Simulation summary

Calculations on sanmartinite (ZnWO<sub>4</sub>) with HSE06 yield a theoretical min. direct gap of 4.424 eV.
With PBEsol, we obtain for TiAg<sub>3</sub> in P6<sub>3</sub>/mmc (under biaxial strain of +1% in the (0001) plane) a softest optical mode frequency at q = 0 (negative if unstable) of 64.02 1/cm.
With HSE06, we obtain for Cd<sub>3</sub>TiRh<sub>4</sub> in P4/mmm an atomic volume of 15.7 Å^3/atom.
Calculations on tetragonal ErFe2Si2 in I4/mmm (-1% isotropic strain within the (001) plane) with MS-B86bl yield a net magnetic moment μ of 0.89 μB/atom.
With SOGGA11, we obtain for LiBaAlSb<sub>2</sub> in I-4m2 a harmonic average of the effective mass of holes over crystal directions of 0.396 m_e.
With PBEsol, we obtain for AuInSn in Pmn21 a theoretical energy gap of 0.00 eV.
Calculations on Ga<sub>3</sub>Al<sub>2</sub>AsSb<sub>4</sub> in Imm2 (uniaxial [010] strain of +1.5%, laterally clamped) with r2SCAN yield a softest optical mode frequency at q = 0 (negative if unstable) of 49.03 1/cm.
With rVV10, we obtain for Sn<sub>3</sub>MgO<sub>4</sub> in Amm2 (shear strain of +3% between the [010] and [100] directions) (remark: without LO-TO splitting) an ω<sub>max</sub>(Γ) of 549 1/cm.
With PBEsol, we obtain for MgTaIrZn in F-43m (remark: doubtful: the gap is so narrow that the bands may be crossed or inverted) a theoretical energy gap of 0.02 eV.
With r2SCAN, we obtain for Ca2NiAuIn4 in Amm2 a lattice parameter a of 7.681 Å, a b of 4.418 Å, a unit-cell parameter c of 10.63 Å, a volumetric mass density of 7.318 g cm⁻³ and a mean distance to the closest neighbouring atom of 2.785 Å.
Calculations on ZrTaMo<sub>2</sub>Ge<sub>2</sub> in P4mm with HSE06 (remark: doubtful: the cell is unstable against strain in DFT) yield a c<sub>11</sub> of 208.7 GPa, a c<sub>12</sub> of 256.9 GPa, a c<sub>13</sub> of 123.7 GPa, a c<sub>33</sub> of 390.0 GPa and a c<sub>44</sub> of 84.73 GPa.
Calculations on In<sub>2</sub>Ga<sub>2</sub>PAs<sub>3</sub> in P3m1 (+3.6% [0001] uniaxial strain) with PBEsol yield a softest optical mode frequency at q = 0 (negative if unstable) of 38.87 1/cm.
Calculations on BiSbSeTe2 in P2/m (+1.5% uniaxial strain along [010]) with HSE06+D3(BJ) yield a theoretical min. direct gap of 0.160 eV, an energy relative to the unstrained structure of 1.365 meV per atom and a longitudinal stress in uniaxial tension (+) or compression (−) of 1.022 GPa.
Calculations on MnCoZn4 in P4/mmm (-2% uniaxial strain along [100]) with vdW-DF2 yield a net magnetic moment μ of 0.41 μB/atom.
Calculations on MgZn<sub>2</sub>Hg<sub>2</sub>Te<sub>5</sub> in Imm2 with r2SCAN50 yield an atomic volume of 31.5 Å^3/atom.
Calculations on fluorite-type FeSi<sub>2</sub> (under biaxial strain of +1.2% in the (001) plane) with GW (G0W0@PBEsol) yield a N(E) within ~0.2 eV of E<sub>F</sub> of 0.909 states/eV per atom and a ⟨v<sub>F</sub>⟩ of 3.992 10⁵ m/s.
With HSE03, we obtain for MnRhBi in F-43m a net magnetic moment μ of 1.42 μB/atom.
With r2SCAN+rVV10, we obtain for HfMnAu<sub>4</sub> in C2/m a net magnetic moment μ of 0.73 μB/atom.
With DD-r2SCANH, we obtain for SrPbHf<sub>2</sub>O<sub>6</sub> in Imm2 a theoretical energy gap of 5.24 eV.
With rVV10, we obtain for AlGeTe<sub>3</sub> in C2/m an atomic volume of 30.9 Å^3/atom.
Calculations on V<sub>2</sub>CrFe in Fm-3m with RPA@PBEsol (remark: doubtful: it includes the strain energy of another functional's geometry) yield a ΔH<sub>f</sub> of -0.13 eV/atom.
With MACE-MPA-0 (machine-learned potential), we obtain for WMoRuCo in Pmm2 a softest optical mode frequency at q = 0 (negative if unstable) of 69.03 1/cm.
With BLYP, we obtain for LaCu2SiAs in I4mm a N(E) within ~0.2 eV of E<sub>F</sub> of 0.344 states/eV per atom.
With PBEsol+D3(BJ), we obtain for KGeH<sub>3</sub> in P2<sub>1</sub>/m (remark: doubtful: it includes the strain energy of another functional's geometry) a ΔH<sub>f</sub> of -0.15 eV/atom.
Calculations on ordered TlI<sub>0.5</sub>Cl<sub>0.5</sub> in Amm2 with RS-DDH yield a theoretical min. direct gap of 2.603 eV.
Calculations on Zr<sub>4</sub>GaGeC<sub>2</sub> in P-6m2 with HSE06 (remark: without LO-TO splitting) yield an ω<sub>max</sub>(Γ) of 581 1/cm.
With HSE06, we obtain for Ag2MgGeS2Se2 in Fmm2 a CBM effective mass of 0.19 m_e.
Calculations on SrCu<sub>2</sub>S<sub>2</sub> in I4/mmm with PBEsol (remark: doubtful) yield a static relative permittivity of 24.1.
With LDA, we obtain for GaAl<sub>3</sub>N<sub>3</sub>P in Amm2 a softest optical mode frequency at q = 0 (negative if unstable) of 95.94 1/cm.
Calculations on Zr<sub>2</sub>Pd<sub>2</sub>AlSb in I-42d with LDA (remark: doubtful: it includes the strain energy of another functional's geometry) yield a ΔH<sub>f</sub> of -0.81 eV/atom.
Calculations on Ba<sub>2</sub>MnO<sub>3</sub> in Immm with HSE06 yield an atomic volume of 17.2 Å^3/atom. Measurements on Ba2MnO3 (Cc) find a volume of 17.88 Å³/atom (diffraction).
With revTPSS, we obtain for MgZr<sub>2</sub>Rh in P4mm (at 6 gigapascals) an atomic volume of 18.3 Å^3/atom.